formula; space group; system; method; remark; ω_max(Γ) [cm-1]; experiment
zinc-blende AlAs; F-43m; -0.75% biaxial strain in the (001) plane; PBEsol; without LO-TO splitting; 358; unstrained AlAs (zinc blende, F-43m): highest zone-centre phonon = 363 cm⁻¹ (Raman)
K3TeF; Pm-3m; -; PBEsol; without LO-TO splitting; 214; -